DFT results

formula & space group & case & theory & result & measured \\
\hline
Ti6O & P-31m & +1.2% uniaxial strain along [0001] & DFT-LDA & volume 14 Å³/atom & unstrained Ti6O (P-31m): volume = 15.43 Å³/atom (diffraction) \\
Cu2InBSe4 & I-4 & - & PET-OMAD-S (machine-learned potential) & shear modulus (Hill average) 30.05 GPa; Young's modulus (Hill average) 79.40 GPa; highest zone-centre vibration of the computed cell 519.0 cm⁻¹; energy of mixing from CuInSe2 and CuBSe2 in the I-42d structure 27.16 meV/atom; Poisson's ratio (Hill average) 0.321; longitudinal speed of sound in a polycrystal 4.413 km/s & - \\